First-principles data

CoNiGe [Pmc21], (110) surface, 10.0 Å film by DFT-HSE06 => theoretical bandgap energy 0.0 eV
Na2SnBr4 [Cmmm] by DFT-HSE06 => theoretical largest spacing between adjacent energy levels near the Fermi level 3.378 eV, theoretical HOMO-LUMO gap 3.378 eV
CuGa2S3I [P1] by DFT-HSE06 => theoretical bandgap energy 2.0 eV
ZrRhZnIn(110) surface [F-43m], 9.1-Å-thick slab by DFT-r2SCAN => specific surface energy 1.5 J/m2
KAgReBr6 [P312] by DFT-r2SCAN => net magnetization 0.3 Bohr magnetons per atom
Ga2BiSbO8 [Cmmm] by DFT-HSE06 => theoretical HOMO-LUMO gap 1.645 eV
Fe2Si [P-62m], osmium-on-iron substitution (13-fold site), sublattice concentration 1/18 by WC => DOS within ~0.4 eV of E_F 0.757 states/eV per atom, spin polarization near E_F -47.60 %, total magnetic moment per cell 34.07 μB, largest local spin magnetic moment μ_spin 2.277 μB
In4N3P [P3m1], cadmium-on-indium substitution (site 2 of 4), sublattice concentration 1/16 by DFT-PBEsol => DOS within ~0.4 eV of E_F 0.086 states/eV per atom
In5GaP3As3 [Pm], aluminum-on-indium substitution (site 2 of 5), sublattice concentration 1/10 by DFT-r2SCAN => substitutional energy -0.6 eV
Pt2AgB [P2_1/m], lead-on-silver substitution, sublattice concentration 1/8 by DFT-r2SCAN => substitutional energy 0.6 eV
LaAlWO6 [P312], (11-20) surface, 7.6 Å film by DFT-r2SCAN => electron affinity 3.7 eV
Cu7In [Fm-3m], neutral vacant copper site (next to 12 Cu), periodic cell with 32 atoms by r²SCAN+D3(BJ)-ATM => DOS within ~0.4 eV of E_F 0.271 states/eV per atom
BaMn2Ge2 [I4/mmm] by HISS => DOS within ~0.2 eV of E_F 0.241 states/eV per atom, spin polarization near E_F 77.54 %, largest local spin magnetic moment μ_spin 4.071 μB [lab value: ordered moment 3.66 μB (for Mn, 2 K, neutron powder diffraction)]
Ti2NbIn(110) surface [P4/mmm], 9.4-Å-thick slab by DFT-HSE06 (remark: doubtful: it includes the strain energy of another functional's geometry) => specific surface energy 1.9 J/m2
TlSe-type TlS by r²SCAN+rVV10 => theoretical bandgap energy 0.8 eV [lab value: band gap 0.9 eV]
BaCu3O4 [Cmmm] by r²SCAN+D4 => largest local spin magnetic moment μ_spin 0.567 μB
LaAg2Si2 [I4/mmm], arsenic-on-silicon substitution, sublattice concentration 1/10 by r²SCAN+SOC => DOS within ~0.4 eV of E_F 0.232 states/eV per atom
La2S3 [R-3c] by WC => formation energy per atom -2.2 eV/atom [lab value: La2S3 (phase not stated): formation enthalpy -289 kcal/mol (298 K)]
stannite-type Cu2CdSiTe4, germanium-on-cadmium substitution, sublattice concentration 1/4 by DFT-r2SCAN => substitutional energy 1.8 eV
NiAgAl2 [Fm-3m] by DFT-PBEsol => cell volume per atom 14 Å³/atom
HfIn2 [P4/mmm], tin-on-indium substitution, sublattice concentration 1/16 by r²SCAN+D3(BJ)-ATM+SOC (remark: doubtful: it includes the strain energy of another functional's geometry) => substitutional energy -0.3 eV
GaAl3PAs3 [Pmm2], In substituting for Ga, 1 in 4 by evGW0@r²SCAN => theoretical largest spacing between adjacent energy levels near the Fermi level 1.754 eV, theoretical HOMO-LUMO gap 1.754 eV
KPO2F2 [Pnma], arsenic-on-phosphorus substitution, sublattice concentration 1/4 by PBE0 => theoretical largest spacing between adjacent energy levels near the Fermi level 7.208 eV, theoretical HOMO-LUMO gap 7.208 eV
TiCuB [Cmcm] by DFT-PBEsol => DOS within ~0.4 eV of E_F 0.320 states/eV per atom